{"formula": "NbWSe4", "sg": "C2/m, #12", "case": "isolated sheet, 2 monolayers", "xc": "LDA", "electron work function [eV]": 5.72}
{"formula": "Sb", "case": "(0001)-oriented film, thickness ~15 Å, Sn replacing the outermost Sb atoms", "xc": "GGA-PBEsol", "electron work function [eV]": 4.62}
{"formula": "C", "sg": "R-3m, #166", "case": "isolated sheet, 2 monolayers", "xc": "rev-vdW-DF2", "remark": "doubtful", "electron work function [eV]": 4.43, "experiment": "C (graphene, P63/mmc): work function = 4.6 eV (monolayer)"}
{"formula": "CoPd", "sg": "P-6m2, #187", "case": "(11-20) surface plane, slab thickness = 4.0 Å", "xc": "GGA-PBEsol", "electron work function [eV]": 4.78}
{"formula": "Y4AgHg2In", "sg": "R-3m, #166", "case": "(11-20) surface plane, slab thickness = 7.8 Å", "xc": "GGA-PBEsol", "electron work function [eV]": 3.69}
{"formula": "ordered Zr0.5Ti0.5Si2", "sg": "Amm2, #38", "case": "(010) surface plane, slab thickness = 9.0 Å", "xc": "GGA-PBE", "electron work function [eV]": 4.37}
{"formula": "MoGeSi", "sg": "I4mm", "case": "(100) surface, 8.1 Å film", "xc": "GGA-PBEsol", "electron work function [eV]": 4.80}
{"formula": "CoPt", "sg": "R-3m, #166", "case": "(11-20) surface plane, slab thickness = 6.6 Å", "xc": "LDA", "electron work function [eV]": 5.16}
{"formula": "LiGe", "sg": "I4_1/amd, #141", "case": "(001) surface plane, slab thickness = 22.9 Å", "xc": "GGA-PBEsol", "electron work function [eV]": 3.40}
{"formula": "CrFeB8", "sg": "P2/m, #10", "case": "(110) surface plane, slab thickness = 5.0 Å", "xc": "GGA-PBE", "remark": "doubtful", "electron work function [eV]": 5.06}
{"formula": "RhCuAl2", "sg": "C2/m, #12", "case": "(010) surface plane, slab thickness = 4.3 Å", "xc": "GGA-PBEsol", "electron work function [eV]": 4.33}
{"formula": "anti-NiAs-type NbN", "case": "(10-10) surface plane, slab thickness = 10.3 Å", "xc": "PBE+D2", "electron work function [eV]": 3.69, "experiment": "NbN (phase not stated): work function = 3.92 eV"}